Benchmark for Mn5Si3-type Ti5Si3

Melting point. Calculations give 2566 K with PET-MAD, by thermodynamic integration, by a universal potential. Measurements give 2120 °C, or 2393 K (D8_8 (Mn5Si3 type), congruent maximum, at 27.79 wt% Si within homogeneity range, thermal analysis), 2125 °C, or 2398 K (congruent, assessed average) and 2130 °C, or 2403 K (D88, congruent).

Poisson's ratio. Calculations give 0.214 with r²SCANh, 0.218 with r²SCAN+D4, 0.211 with HSE06+D3, 0.217 with PBE0, 0.227 with PBEsol, 0.222 with revPBE, 0.225 with PBE, 0.228 with rVV10, 0.225 with SCAN, 0.233 with LDA, 0.229 with vdW-DF-cx, 0.221 with RPBE, 0.219 with r²SCAN and 0.215 with HSE06. Measurements give 0.22 (hexagonal D88 (Mn5Si3 type), single crystal, derived from measured single-crystal elastic constants).

C12. Calculations give 106 GPa with revPBE, 116 GPa with optB86b-vdW, 112 GPa with optB88-vdW, 119 GPa with PBEsol, 111 GPa with PBE, 122 GPa with r²SCAN+D3, 127 GPa with LDA, 115 GPa with rev-vdW-DF2, 116 GPa with r²SCAN, 129 GPa with PBE0, 119 GPa with OFR2, 122 GPa with HSE06, 118 GPa with r²SCAN+D4 and 119 GPa with revTPSS. Experiment gives 106 GPa (single crystal, rectangular parallelepiped resonance).